Computed values

Ba2Ca2As2O in I4/mmm, No. 139, neutral calcium-on-barium antisite defect, 35-atom cell, chemical potentials of the pure elements | DFT (PBEsol) | defect formation energy 0.1 eV
L21 NbCo2Al, (110) slab, 4.2 Å thin film | DFT (PBEsol) | mean nearest-neighbour (NN) spacing 2.381 Å | height difference between the highest and lowest nuclei in the film 2.230 Å | shortest interatomic contact 2.336 Å
ScPdNiGa in F-43m, No. 216, tantalum substituting for scandium, substituted fraction x = 1/8 | DFT (PBEsol) | substitution energy E_sub 1.3 eV
Sc4C2SbTe in P-6m2, (11-20) surface, 5.2 Å film | r2SCAN meta-GGA | workfunction 3.8 eV
InAl6Sb7 in R3m, No. 160 | WC (remark: doubtful: it includes the strain energy of another functional's geometry) | formation enthalpy -0.1 eV per atom
ZrTa3Ga2 in Fmm2, (110) surface, 4.5 Å film | DFT (PBEsol) | workfunction 4.1 eV
A15 Nb3Ga in Pm-3n | MS2 | average DOS within approximately ±0.4 eV of the Fermi level 1.239 states/eV per atom
SnSi4C2Ge3 in Cm, Al substituting for Si (next to 2 C), 1 in 12 | DFT (PBEsol) | average DOS within approximately ±0.4 eV of the Fermi level 0.155 states/eV per atom
Cs3RbCu2As2 in Pm, No. 6, potassium substituting for rubidium, substituted fraction x = 1/4 | DFT (PBEsol) | substitution energy E_sub 0.0 eV
Ti5Pd3 in P4/mmm, (110) surface, 10.2 Å film | N12 | theoretical band gap 0.0 eV
TiZnGa in P63/mmc | PBEsol+DMFT | largest paramagnetic-state d-shell local moment at long times 0.138 μ_B | instantaneous d-shell moment (maximum over sites) 1.698 μ_B | m*/m_band 1.204
WMoSe3Te in P-6m2, No. 187, neutral tellurium-on-tungsten antisite defect, 48-atom host supercell | DFT-LDA (remark: doubtful) | total spin magnetic moment of the cell 0.260 μ_B | highest spin magnetic moment among all atomic sites 0.071 μ_B
PdNiAuIn2 in P3m1, No. 156, (11-20) slab, 8.8 Å thin film | HSE06 hybrid DFT | theoretical band gap 0.0 eV
Y2Pt4Ge3Si in P-4m2, No. 115, neutral native germanium interstitial, 30-atom host supercell | HSEsol | average DOS within approximately ±0.4 eV of the Fermi level 0.283 states/eV per atom
ScTiCo2, (110) film, thickness ≈ 8 Å, Mg substituted for the outermost Sc | r2SCAN meta-GGA | theoretical band gap 0.0 eV
Ba3MgO in Pm-3m, No. 221, nitrogen substituting for oxygen, substituted fraction x = 1/8 | HSEsol | average DOS within approximately ±0.4 eV of the Fermi level 0.749 states/eV per atom
HgGa4P4Se in R3m, No. 160, (11-20) slab, 7.8 Å thin film | TM | E_vac − E_VBM 5.4 eV
Sn4SbP2 in R-3m, No. 166 | SevenNet-0 (machine-learned potential) | G_Hill 18.07 GPa | VRH Young's modulus 46.72 GPa | single-crystal elastic constant C11 65.42 GPa | single-crystal elastic constant C12 20.99 GPa | single-crystal elastic constant C13 28.50 GPa | single-crystal elastic constant C33 52.43 GPa
A15 V3Ni, antimony substituting for nickel, doped with 25% antimony | r2SCAN meta-GGA | unit-cell edge length a 4.715 Å | average bond length at the dopant site (12 nearest neighbors) 2.724 Å | relative change in volume per atom 5.223 %
PuRh3 in Pm-3m, No. 221 | PET-OMat-S (machine-learned potential) | volume 16 Å³ per atom; vs measured: volume = 16.11 Å³/atom (diffraction)
VMo4Si3, (101) film, about 11 Å thick, orientation given in the ordered crystal's axes, with tungsten in place of the outermost molybdenum | HISS | workfunction 4.4 eV
BaRu2As2, (101) film, about 8 Å thick, orientation given in the ordered crystal's axes, with phosphorus in place of the outermost arsenic | DFT (PBEsol) | workfunction 4.1 eV
FeNbF6 in Fm-3m, No. 225 | r2SCAN meta-GGA | unit-cell edge length a 7.995 Å
Rb2LiRhH6 in P-3m1, No. 164, (11-20) slab, 5.9 Å thin film | DFT-LDA | E_vac − E_VBM 4.2 eV
CoCuAl3 in R3m, No. 160 | DFT (PBEsol) | unit-cell edge length a 2.740 Å | unit-cell edge length c 31.38 Å
YSc2Hf3CN5 in Cm, No. 8 | r2SCAN meta-GGA | average DOS within approximately ±0.4 eV of the Fermi level 0.179 states/eV per atom | energy relative to the composition-weighted average of YSc2Hf3N6 and YSc2Hf3C6 in their C2/m forms -70.88 meV per atom
HgZn4Te5 in I-4m2, No. 119, bismuth substituting for tellurium (site 1 of 3), substituted fraction x = 1/25 | DD-RSH-CAM | theoretical widest DOS gap near the Fermi level EF 1.255 eV | highest spin magnetic moment among all atomic sites 0.146 μ_B
In8P5As3 in P3m1, No. 156, neutral indium vacancy (site 3 of 8), 48-atom host supercell | r2SCAN+D3(BJ) (remark: doubtful: the moment doesn't fit the electron count, so bands are partly filled on this k-mesh) | theoretical energy of the lowest unoccupied state relative to the highest occupied state 0.000 eV
CaCu2Sb2O4Se2 in I4/mmm | HSE06+D3(BJ) | average DOS within approximately ±0.4 eV of the Fermi level 0.254 states/eV per atom
Ba2MgF6 in P-3m1, No. 164, neutral interstitial lithium, 27-atom cell, chemical potentials of the pure elements | HSE06 hybrid DFT (remark: doubtful: it includes the strain energy of another functional's geometry) | defect formation energy 2.3 eV
InSeS in P2_1/c, No. 14, gallium substituting for indium, substituted fraction x = 1/8 | optB88-vdW (remark: doubtful: it includes the strain energy of another functional's geometry) | substitution energy E_sub 0.0 eV
V4InC2Sb in P-6m2, No. 187, (11-20) slab, 4.6 Å thin film | r2SCAN+SOC | theoretical band gap 0.0 eV